DFT results

monoclinic Ba4 Co1 Cu1 O6 (C2/m)
functional: LDA+U
largest spin moment on one atom: 1.928 μB

rhombohedral Cl6 In1 Na2 Rh1 (R3)
functional: PBEsol+SOC
largest spin moment on one atom: 1.604 μB
largest orbital moment on one atom, in size: 0.280 μB

monoclinic Bi2 Cr1 Cu1 O6 (C2/m)
functional: HISS
largest spin moment on one atom: 1.805 μB

tetragonal B1 Na1 O4 V1 (I-4)
functional: EV93
largest spin moment on one atom: 0.951 μB

monoclinic O4 Rb4 Ru1 (C2/m), +2.25% shear strain between [100] and [010]
functional: HSE06
largest spin moment on one atom: 1.143 μB
energy relative to the unstrained cell: 0.229 meV/atom
shear stress: 0.150 GPa

cubic MnZrF6, +0.5% biaxial strain in the (001) plane
functional: PBEsol
largest spin moment on one atom: 4.358 μB
energy relative to the unstrained cell: 0.488 meV/atom
mean in-plane stress, positive in tension: 0.888 GPa

monoclinic Ce1 Pd2 Sb2 Zr1 (C2/m)
functional: PBEsol+SOC
largest spin moment on one atom: 0.577 μB
largest orbital moment on one atom, in size: 0.607 μB

ilmenite-type NiTiO3
functional: LDA
remark: not the ground state
largest spin moment on one atom: 1.495 μB
lab value: ordered moment 2.25 μB (powder, for Ni, neutron diffraction)

defect chalcopyrite MnGa2Se4
functional: r2SCANh
largest spin moment on one atom: 4.437 μB
lab value: ordered moment 4.8 μB (for Mn, neutron powder diffraction at 4.2 and 3 K)

tetragonal Ga1 Na1 O4 V1 (I-4)
functional: OFR2
largest spin moment on one atom: 0.908 μB

CuGeF6 (P-1), -0.5% biaxial strain in the (001) plane
functional: r2SCAN
largest spin moment on one atom: 0.819 μB
energy relative to the unstrained cell: 0.087 meV/atom
mean in-plane stress, positive in tension: -0.261 GPa

Na2CoSnI6 (R3)
functional: PBEsol
largest spin moment on one atom: 1.994 μB

trigonal As2 Mn2 Sr1 (P-3m1)
functional: HISS
remark: not the ground state; doubtful: it relaxed to a cell whose proportions differ from the given one's by over 8%
largest spin moment on one atom: 4.655 μB
lab value: As2 Mn2 Sr1 (trigonal CaAl2Si2-type, P-3m1): ordered moment 3.6 μB (for Mn, neutron diffraction)

triclinic F6 O2 Rh1 (P-1)
functional: HSE06+D3(BJ)
largest spin moment on one atom: 1.465 μB

tetragonal Gd1 O4 V1 (P4/nbm), -2% uniaxial strain along [110]
functional: HISS
largest spin moment on one atom: 6.951 μB
energy relative to the unstrained cell: 2.394 meV/atom
uniaxial stress, positive in tension: -3.223 GPa

monoclinic Br2 Cu1 H4 O2 (C2/m)
functional: PBEsol+U
remark: not the ground state
largest spin moment on one atom: 0.696 μB